{"compound": "ScBN₂", "space_group": "No. 33", "method": "PBE", "a-axis length [Å]": 5.000, "b [Å]": 6.416, "c [Å]": 4.631, "mass density [g/cm^3]": 3.746, "mean nearest-neighbour distance [Å]": 1.697}
{"compound": "GaLiO₂", "space_group": "No. 123", "system": "+0.8% strain applied along the [001] axis", "method": "GW (G0W0 from PBEsol)", "calculated Eg^dir [eV]": 3.431, "experiment": "unstrained GaLiO2 (Pna21): band gap 5.6 eV (powder, optical band gap)"}